trigonal AlInN2(11-20) slab [#156], 10.0 Å thin film by DFT-HSE06 → calculated lowest direct band-gap energy E_dir 2.009 eV; vs experiment: Al0.5In0.5N (alloy, wurtzite, P63mc): optical gap = 2.56 eV (film, sputtered on sapphire, degenerate n-type 10^20-10^21 cm-3, Burstein-Moss shifted)
tetragonal Ta4SeS(110) slab [#99], 7.1 Å thin film by DFT-PBEsol → surface energy per unit area 1.7 J m⁻²
rutile germanium(IV) oxide(100) slab [#136], 6.6 Å thin film by DFT-PBEsol → EA 6.2 eV
NbSb2 [C2/m], (110) surface, 10.0 Å film by DFT-PBEsol → average distance from each atom to its closest neighbor 2.815 Å, geometric slab thickness excluding atomic radii 9.036 Å, minimum interatomic distance 2.747 Å
rhombohedral ZnMg3N [#166], neutral N on the Zn site, 40-atom cell, chemical potentials of the pure elements by DFT (LDA) (remark: doubtful: it includes the strain energy of another functional's geometry) → formation energy -1.2 eV
rhombohedral TaVC2(10-10) slab [#166], 3.5 Å thin film by rev-vdW-DF2 (remark: doubtful: it includes the strain energy of another functional's geometry) → surface energy per unit area 3.1 J m⁻²
monoclinic V2Mo2Se3Te5 [#6] by PBE+D3(BJ) → atomic volume 22 Å^3/atom
orthorhombic Pd2GeSi [#31] by DFT-PBEsol → length of lattice vector a 3.429 Å, b-axis lattice constant 5.736 Å, unit-cell edge length c 6.177 Å, D_calc 8.570 g/cm³, average distance from each atom to its closest neighbor 2.467 Å, minimum interatomic distance 2.427 Å
ZnCd3S4 [P-43m] by WC (remark: doubtful: it includes the strain energy of another functional's geometry) → formation energy referenced to the F-43m phases of CdS and ZnS 10.17 meV/atom
GeSi3C3Sn [P3m1], neutral Sn-on-Ge antisite, 32-atom cell, from the pure elements by LAK (remark: doubtful: it includes the strain energy of another functional's geometry) → formation energy 2.2 eV
HfSiC2 [P63mc], neutral Si-on-C antisite (next to 1 Hf and 3 Si), under +0.8% of biaxial strain in the (0001) plane (on the ordered crystal's own axes), 32-atom cell by DFT-r2SCAN → calculated widest DOS gap near the Fermi level E_F 0.967 eV, calculated occupied-unoccupied gap 0.967 eV
orthorhombic NiPtCoFe3(010) slab [#38], 3.7 Å thin film by DFT-PBE → WF 4.7 eV
2H-SnS2 [P-3m1], sheet, 2 layers by PBE0@PBE → calculated lowest direct band-gap energy E_dir 3.112 eV; vs experiment: bulk SnS2 (P-3m1): smallest direct gap = 2.88 eV (optical measurement)
orthorhombic GeSiO4 [#65] by rSCAN → atomic volume 9 Å^3/atom
hexagonal Na9Ba(11-20) slab [#187], 5.8 Å thin film by DFT-PBE → DOS near E_F (about ±0.2 eV) 0.653 states/eV per atom
trigonal B2AlAsSb2 [#156] by DFT-PBEsol → length of lattice vector a 3.783 Å, unit-cell edge length c 9.458 Å, D_calc 5.201 g/cm³, average distance from each atom to its closest neighbor 2.232 Å, minimum interatomic distance 2.088 Å
monoclinic Ni3Fe2(100) slab [#12], 7.2 Å thin film by DFT-PBEsol → DOS near E_F (about ±0.2 eV) 1.057 states/eV per atom, spin polarization around the Fermi energy -66.76 %, maximum local spin moment 2.879 μ_B
monoclinic Al2B3As5 [#8] by PET-MAD-S 1.6+D3(BJ) (machine-learned potential) → atomic volume 17 Å^3/atom
monoclinic Ga3InP4 [#8] by MS2 → calculated lowest direct band-gap energy E_dir 1.728 eV
In2PAs, (11-20) film, about 10 Å thick ({110} on the underlying cubic axes), with Sb for the outermost In by DFT-PBEsol → WF 4.7 eV
rhombohedral YbBaPBr(11-20) slab [#160], 6.7 Å thin film by DFT-PBE → surface energy per unit area 0.6 J m⁻²
B1 indium mononitride(110) slab, 11.5 Å thin film by PBE+D4 → calculated E_gap 0.0 eV; vs experiment: bulk InN (phase not stated): band gap = 0.7 eV (approximate, revised value)
orthorhombic Ti2N2O [#36], P at the O position, on 1 of 6 sublattice sites by DFT-PBEsol (remark: doubtful: it relaxed to a cell whose proportions differ from the given one's by over 8%) → total spin moment m_s of the cell 0.999 μ_B, maximum local spin moment 0.300 μ_B
β-trisilicon tetranitride(0001) slab [#176], 5.8 Å thin film by optB88-vdW → ionization energy 6.4 eV
orthorhombic lead scandium tantalum oxide (Pb2ScTaO6) [#38], Sb at the Pb position, on 1 of 6 sublattice sites by DFT-PBE → length of lattice vector a 8.338 Å, b-axis lattice constant 5.792 Å, unit-cell edge length c 5.854 Å, avg. dopant–NN distance (3 neighbors) 2.050 Å, ΔV/V (per-atom volumes) -0.717 %
orthorhombic TiHf2N3(010) slab [#71], 4.5 Å thin film by DFT-PBE → surface energy per unit area 1.5 J m⁻²
Hf4AgCu [C2/m] by DFT (LDA) → calculated E_gap 0.0 eV
CuPt-ordered Ga2AsSb by DFT-r2SCAN → length of lattice vector a 4.179 Å, unit-cell edge length c 20.50 Å
tetragonal Nb4CN2 [#119], neutral interstitial N, 35-atom host supercell by DFT-PBEsol → largest displacement magnitude among host-lattice atoms 0.040 Å
monoclinic Ge3Sn4Si [#8] by PW91 (remark: doubtful: it includes the strain energy of another functional's geometry) → formation energy from the elements 0.2 eV per atom
zirconium sulfocarbide MAX phase [#194] by DFT-r2SCAN → DOS near E_F (about ±0.2 eV) 0.190 states/eV per atom
trigonal magnesium silicon nitride (MgSiN2) [#156], (11-20) facet, 10.8 Å thin film by HSE06@PBE → calculated E_gap 3.0 eV; vs experiment: bulk MgSiN2 (wurtzite-type superstructure, orthorhombic, Pna21): band gap = 5.6 eV (powder, X-ray absorption and emission spectroscopy)